tetragonal CuSr2N2 (I4/mmm, tetragonal)
functional: DFT-r2SCAN
volume: 18.3 Å³/atom

monoclinic VAgOF4 (P21/c, monoclinic)
functional: r²SCAN+rVV10
volume: 12.2 Å³/atom

Sr2LaNbO6 (P21/c)
functional: DFT-r2SCAN
volume: 15.1 Å³/atom

monoclinic NbTaS4 (Pm, monoclinic)
functional: r²SCAN+rVV10
volume: 19.7 Å³/atom

monoclinic VCe3O6 (P21/c, monoclinic)
functional: r²SCAN+U
volume: 14.1 Å³/atom

monoclinic PdMn3S6 (C2/m, monoclinic)
functional: DFT-r2SCAN
volume: 18.2 Å³/atom

HfV2O6 (P42/mnm)
functional: DFT-HSE06
volume: 10.6 Å³/atom

monoclinic MoLaO4 (P21/c, monoclinic), treated as non-magnetic
functional: DFT-HSE06
volume: 13.3 Å³/atom

C14 Laves phase Mn2Th (P63/mmc, hexagonal)
functional: DFT-r2SCAN
volume: 20.4 Å³/atom

trigonal ZnAu2Mg3 (P-3m1, trigonal)
functional: DFT-r2SCAN
volume: 17.4 Å³/atom

cubic AlLa3O (Pm-3m, cubic)
functional: DFT-r2SCAN
volume: 25.6 Å³/atom

TlBiP2Se6 (P21/c)
functional: r²SCAN+rVV10
volume: 26.7 Å³/atom
observed: volume 26.17 Å³/atom (293 K, diffraction)

orthorhombic Pd2Mg (Pnma, orthorhombic)
functional: r²SCAN+rVV10
volume: 15.1 Å³/atom

Sr2CoGe2O7 (P-421m)
functional: r²SCAN+U
volume: 14.9 Å³/atom
observed: volume 14.81 Å³/atom (diffraction)

tetragonal Pt2ThLi4 (P42/mnm, tetragonal)
functional: DFT-r2SCAN
volume: 17.5 Å³/atom

tetragonal InRbTe2 (I4/mcm, tetragonal)
functional: r²SCAN+rVV10
volume: 36.1 Å³/atom

tetragonal Ce3GeO8 (I-42m, tetragonal)
functional: DFT-r2SCAN
volume: 13.1 Å³/atom

orthorhombic Li2NiMnP2O8 (Pmc21, orthorhombic)
functional: r²SCAN+U
volume: 10.3 Å³/atom

tetragonal Cd4HgO5 (I4/m, tetragonal)
functional: DFT-r2SCAN
volume: 13.3 Å³/atom

tetragonal NbTi2Sb (P4/mmm, tetragonal)
functional: DFT-r2SCAN
volume: 18.1 Å³/atom

monoclinic La3SbTe3 (P21/m, monoclinic)
functional: r²SCAN+rVV10
volume: 38.8 Å³/atom

MnMgSiO4 olivine
functional: r²SCAN+U
volume: 11.1 Å³/atom

ω-Hf
functional: DFT-r2SCAN
volume: 22.1 Å³/atom
observed: Hf (P63/mmc): volume 22.38 Å³/atom (diffraction)

trigonal SnSb2Te3 (P3m1, trigonal)
functional: r²SCAN+rVV10
volume: 32.1 Å³/atom